Formula & Symmetry & Case & Theory & Remark & Result & expt. \\
\hline
SrPbHf2O6 & P4/mmm & - & PW91 & doubtful & hole mass (harmonic mean over directions) 1.585 m_e & - \\
MoNbS$_{3}$Se & P3m1, No. 156 & - & PBE+D3(BJ) & - & volume 18 Å³ per atom & - \\
C$_{6}$Ta$_{5}$ & P6$_{3}$/mcm, No. 193 & - & SevenNet-0 (machine-learned potential) & - & volume 12 Å³ per atom & - \\
NbP$_{2}$Ta & Imm2, No. 44 & Imm2 ordering, 50% unlike pairs & r2SCAN & - & calculated band gap 0.0 eV & - \\
ε-Ag3Sn & Pmmn & +2.4% biaxial strain in the (001) plane & PBEsol & - & longest distance from Sn to its first shell of neighbours 3.031 Å; strain normal to the (001) plane -2.661 % & - \\
Ge$_{4}$PbSiTa$_{2}$ & P-42m, No. 111 & - & PBE & - & lattice constant a 5.993 Å; lattice constant c 5.956 Å; density 6.890 g/cm³; mean distance to the nearest neighbour 2.522 Å; shortest distance from Pb to its first shell of neighbours 2.855 Å; longest distance from Pb to its first shell of neighbours 2.855 Å & - \\
Fe$_{2}$TiV & P4/mmm, No. 123 & +1% biaxial strain parallel to (001) & PBEsol & - & net magnetic moment 0.2 μB per atom & - \\
CdCuO$_{2}$ & P3m1, No. 156 & uniaxial strain ∥ [0001]: +2.4%, transverse dimensions constant & PBEsol & doubtful & net magnetic moment 0.2 μB per atom & - \\
Lu2GeSiO7 & Pm & - & BLYP & - & mean electron effective mass 0.49 electron masses & - \\
2H-Se$_{2}$W & P6$_{3}$/mmc, No. 194 & +2.4% biaxial strain parallel to (0001) & PET-OMAD-S+D3(BJ) (machine-learned potential) & - & volume 20 Å³ per atom & unstrained Se2W (P63/mmc): volume = 20.15 Å³/atom (diffraction) \\
8H-SZn & - & +1% [0001] uniaxial strain & r2SCAN & - & volume 20 Å³ per atom & unstrained SZn (8-layer polytype, P63mc): volume = 19.71 Å³/atom (diffraction) \\
BaO$_{9}$Sr$_{2}$Ti$_{3}$ & Cmmm, No. 65 & - & MACE-MPA-0 (machine-learned potential) & - & formation energy -3.3 eV per atom & - \\
SSeTa & P-6m2, No. 187 & - & rev-vdW-DF2 & without LO-TO splitting & highest zone-center phonon frequency 389 cm⁻¹ & - \\
O$_{4}$SiSn & Pmma, No. 51 & - & PBE & - & volume 23 Å³ per atom & - \\
Sr6Cr2Rh3O15 & R32 & - & PBE+U & - & formation energy -2.4 eV per atom & - \\
Mo$_{7}$N$_{8}$W & Cm, No. 8 & - & MACE-MPA-0 (machine-learned potential) & doubtful & shear modulus (Hill average) 196.1 GPa; Young's modulus (Hill average) 499.9 GPa; Poisson's ratio (Hill average) 0.275; longitudinal speed of sound in a polycrystal 7.905 km/s; transverse speed of sound in a polycrystal 4.406 km/s; elastic Debye temperature 679.3 K & - \\
Hf$_{2}$O$_{8}$TiW & C2/m, No. 12 & +0.8% biaxial strain parallel to (010) & SCAN & doubtful & density of states within about 0.4 eV of the Fermi level 0.504 states/eV per atom & - \\
wurtzite GaSb & P63mc & - & MACE-MPA-0 (machine-learned potential) & - & bulk modulus 50 GPa & GaSb (F-43m): bulk modulus = 56 GPa (polycrystal, 298 K) \\
GeN$_{4}$Si$_{2}$ & Pm, No. 6 & - & optB88-vdW & - & formation energy -0.9 eV per atom & - \\
chalcopyrite-type LiN$_{2}$P & - & -1% biaxial strain parallel to (001) & optB88-vdW & - & mean electron effective mass 0.45 electron masses & - \\
AgLiTa2S6 & Cmmm & - & optB88-vdW & - & density of states within about 0.2 eV of the Fermi level 0.232 states/eV per atom & - \\
BiF3 & Fm-3m & started as P-43m & PBEsol & doubtful & mean distance to the nearest neighbour 2.465 Å; shortest distance from Bi to another atom 2.465 Å & - \\
Au$_{2}$BrCl & P4/mmm, No. 123 & - & PBE & - & lowest optical phonon at the zone centre (negative if imaginary) -121.8 cm⁻¹ & - \\
Ti2NbTa2C5 & R3m & -1% biaxial strain in the (0001) plane & PBE & - & lattice constant a 3.102 Å; lattice constant c 38.51 Å; density 9.476 g/cm³; mean distance to the nearest neighbour 2.197 Å; shortest distance from C to its first shell of neighbours 2.172 Å; longest distance from C to its first shell of neighbours 2.228 Å & - \\
Al$_{3}$InN$_{4}$ & Pm-3m, No. 221 & -1% [110] uniaxial strain & PET-OMat-S (machine-learned potential) & - & lowest optical phonon at the zone centre (negative if imaginary) 133.3 cm⁻¹ & - \\
α-Ti & - & -2.4% biaxial strain parallel to (0001) & LDA & - & lowest optical phonon at the zone centre (negative if imaginary) 105.5 cm⁻¹ & - \\
Ge$_{3}$PdPt$_{3}$Si & Pm, No. 6 & -1% biaxial strain parallel to (001) & PET-OMAD-S (machine-learned potential) & - & volume 16 Å³ per atom & - \\
TaNbAsP & Imm2 & +1% biaxial strain in the (100) plane & PBE & doubtful: the k-mesh, or the interpolation on it, may be too coarse & density of states within about 0.2 eV of the Fermi level 0.152 states/eV per atom & - \\
rhombohedral bismuth aluminum iron oxide (Bi$_{2}$AlFeO$_{6}$) & R3 & +3% uniaxial strain along [0001] & mBJ & not the ground state & largest spin moment on one atom 4.118 μB & - \\
gamma-GaSe & - & -1% biaxial strain parallel to (0001) & PBE+D3(BJ) & - & volume 24 Å³ per atom & unstrained GaSe (P63/mmc): volume = 24.24 Å³/atom (diffraction) \\
NbO$_{5}$Ta & P2$_{1}$/m, No. 11 & -1.5% biaxial strain parallel to (001) & PET-OMAD-S (machine-learned potential) & - & energy relative to the unstrained cell 5.732 meV/atom; mean in-plane stress, positive in tension -4.035 GPa & - \\
Mg2AuIn & Pmm2 & -2% biaxial strain in the (010) plane & PET-OMat-S (machine-learned potential) & - & volume 20 Å³ per atom & - \\